First-principles data

orthorhombic Ba6Au3SbAs2 (Immm, orthorhombic) | r2SCAN | volume 32.9 Å³/atom
orthorhombic VCr3Fe5 (Imm2, orthorhombic) | PBEsol | volume 11.1 Å³/atom
orthorhombic Ti3NbIr4Co4 (Imm2, orthorhombic) | r2SCAN | volume 13.2 Å³/atom
orthorhombic Fr2NiHF3 (Fmm2, orthorhombic) | r2SCAN | volume 24.7 Å³/atom
cubic Mn4FeRu3Ni4Ga4 (P-43m, cubic) | PBEsol | volume 12.2 Å³/atom
RbK4F5 (C2/m) | PBEsol | volume 19.4 Å³/atom
L12 Pt3Al | r2SCAN+rVV10 | volume 14.6 Å³/atom
KNaPuCl6 (Cm) | r2SCAN (remark: doubtful: the cell isn't fully relaxed) | volume 29.4 Å³/atom
rhombohedral TaNi3 (R-3m, rhombohedral) | PET-OMat-S (machine-learned potential) | volume 12.3 Å³/atom; vs lab value: TaNi3 (Pmmn): volume = 12.34 Å³/atom (diffraction)
K2RbAg3O6 (P2/m) | r2SCAN | volume 16.3 Å³/atom
tetragonal Pb4CdS3Se2 (I4mm, tetragonal) | PBEsol | volume 25.7 Å³/atom
tetragonal CdHgZn2S4 (I-4, tetragonal) | rMS-RPBEl | volume 23.0 Å³/atom